Calculations on B at the C position (site 2 of 2) in Pb3C2Ge in P3m1 (dopant: B, 25%) with r²SCAN yield a lattice constant a of 3.938 Å, a lattice constant c of 10.23 Å, a mean distance from the doped site to its 4 nearest neighbours of 2.360 Å and a change in volume per atom of 0.123 %.
With GGA-PBEsol, we obtain for a (010)-oriented MgZn2O3 surface in Imm2 (14.5 Å slab) a calculated smallest direct gap of 1.603 eV. In the lab, MgZn2O3 (alloy, P63mc) shows a band gap of 3.99 eV (film, optical transmission).
With GGA-PBEsol, we obtain for a (11-20)-oriented KLuF4 surface in R-3m (5.9 Å slab) an electron affinity of 2.03 eV.
With LDA, we obtain for a (11-20)-oriented CuPt-type InGaP2 surface (4.0 Å slab) (remark: doubtful: it includes the strain energy of another functional's geometry) a surface energy of 0.77 J/m2.
With GGA-PBE, we obtain for PdPt3 in Pm-3m a volume of 15.5 Å³/atom.
With GGA-PBEsol, we obtain for Fe at the Co position (12-fold site) in Mn2Co21B6 in Fm-3m (1 out of 21) a lattice constant a of 10.28 Å, a mean distance from the doped site to its 12 nearest neighbours of 2.470 Å and a change in volume per atom of 0.400 %.
With r²SCAN, we obtain for Ge substituting for Ni in 3R-AgNiO2 in R-3m (14.3% Ge) a density of states within about 0.4 eV of the Fermi level of 0.352 states/eV per atom, a spin polarisation near the Fermi level of 98.62 %, a net spin moment of the cell of 7 μB and a largest spin moment on one atom of 1.102 μB.
Calculations on the (001) surface plane of keatite (SiO2) in P4_32_12 (9.1 Å slab) with MS2 (remark: doubtful: it includes the strain energy of another functional's geometry) yield a surface energy of 2.16 J/m2. In the lab, SiO2 (amorphous) shows a mean surface energy of 0.259 J/m² (296 K, surface in air, HF solution calorimetry).
With GGA-PBE, we obtain for MgCd2SeTe2 in P3m1 an elastic constant C13 of 24.11 GPa, an elastic constant C33 of 62.72 GPa, an elastic constant C44 of 11.99 GPa, a Poisson's ratio (Hill average) of 0.334, a longitudinal speed of sound in a polycrystal of 3.390 km/s and a transverse speed of sound in a polycrystal of 1.692 km/s.
Calculations on K3AuGe4 in Pmmn with PET-MAD-S 1.6 (machine-learned potential) yield a formation energy of -0.31 eV/atom.
With SevenNet-l3i5 (machine-learned potential), we obtain for Ge2CSi3N8 in Pm (remark: doubtful: the cell and its end members may not have kept one structure) an energy of mixing from Ge3Si3N8 and C3Si3N8 in the Pm structure of -5.351 meV/atom.
Calculations on Ti2GaC MAX phase in P6_3/mmc with GGA-PBEsol yield a lattice constant a of 3.044 Å and a lattice constant c of 13.29 Å. Measurements on it find a = 3.063, c = 13.312 Å (single crystal, X-ray diffraction).
Calculations on an atomically thin sheet of ZrSn2S6 in C2/m (1-layer) with LDA yield an electron effective mass of 0.57 m_e.
With r2SCAN+rVV10, we obtain for the (110) surface of NbP in I41md (4.7 Å film) (remark: doubtful: it includes the strain energy of another functional's geometry) a surface energy of 2.28 J/m2.
With GGA-PBE, we obtain for InAlO3 in R-3c a volume of 12.3 Å³/atom.
Calculations on a (10-10)-oriented w-BN surface (6.6 Å slab) with GGA-PBE yield an ionization potential of 5.74 eV.
Calculations on TiGeSi2N4O2 in P1 with GGA-PBE yield a transverse speed of sound in a polycrystal of 4.279 km/s and an elastic Debye temperature of 590.4 K.
With PBE+D3, we obtain for AlN (remark: doubtful: it includes the strain energy of another functional's geometry) a formation energy of -1.53 eV/atom. As measured, AlN (P63mc) has a formation enthalpy of -318 kJ/mol (hexagonal, 298 K).
Calculations on a (010)-oriented SnGeSi surface in Cm (6.2 Å thick hydrogen-passivated film) with revPBE+D3(BJ) yield an electron affinity of 3.22 eV.
Calculations on the (110) surface of rock-salt LiCl in Fm-3m (14.3 Å film) with optB88-vdW yield a surface energy of 0.55 J/m2.
Calculations on the (100) surface of HfO2 in P42/nmc (8.9 Å film) with HSE06@PBE yield a calculated band gap of 4.88 eV. Measurements on HfO2 (phase not stated) find a band gap of 5.6 eV (approximate, gate dielectric).
With r2SCAN+SOC, we obtain for neutral Zr on the Hf site in HfZrC2 in R-3m (28-atom simulation cell, with respect to the elemental phases) (remark: doubtful: it includes the strain energy of another functional's geometry) a formation energy of 0.16 eV.
With SevenNet-0+D3(BJ) (machine-learned potential), we obtain for zircon-type ScPO4 in I4_1/amd a formation energy of -3.02 eV/atom.
With PET-OMat-S (machine-learned potential), we obtain for TaNb2CN2 in Imm2 a lowest optical phonon at the zone centre (negative if imaginary) of 112.2 cm⁻¹.
With GGA-PBEsol, we obtain for a (11-20)-oriented BiFeO3 surface in R3c (10.9 Å slab) (remark: not the ground state; doubtful: the cells may differ in a second way, such as a distortion that only some of them made, so their differences needn't come from the stated change) a density of states within about 0.2 eV of the Fermi level of 0.509 states/eV per atom, a spin polarisation near the Fermi level of -74.27 % and a largest spin moment on one atom of 3.265 μB.
Calculations on Zr at the Ti position (site 2 of 4) in Ti7CN6 in R-3m (dopant: Zr, 14.3%) with GGA-PBEsol yield a density of states within about 0.4 eV of the Fermi level of 0.376 states/eV per atom.
With r²SCAN, we obtain for N at the O position (next to 2 Nb) in TaNbO5 in P2/m (1 out of 20) a net spin moment of the cell of 1 μB and a largest spin moment on one atom of 0.536 μB.
Calculations on a (100)-oriented InPb4Te5 surface in I4/mmm (4.5 Å slab) with AM05 (remark: doubtful: it includes the strain energy of another functional's geometry) yield a surface energy of 0.21 J/m2.
Calculations on a (10-10)-oriented hexagonal Pt2Si surface (5.6 Å slab) with GGA-PBEsol yield a density of states within about 0.2 eV of the Fermi level of 0.397 states/eV per atom.
With LDA, we obtain for Si at the Ga position (site 1 of 2) in Ga2AlAs3 in P3m1 (1 out of 8) (remark: doubtful: it includes the strain energy of another functional's geometry) a substitution energy of 1.23 eV.
Calculations on the (010) surface of TiWSi4 in Amm2 (8.4 Å film) with RPBE yield a density of states within about 0.2 eV of the Fermi level of 0.587 states/eV per atom.
With PBE+D3(BJ), we obtain for an atomically thin sheet of Ga2SeS in Cm (4L) a hole mass (harmonic mean over directions) of 4.324 m_e.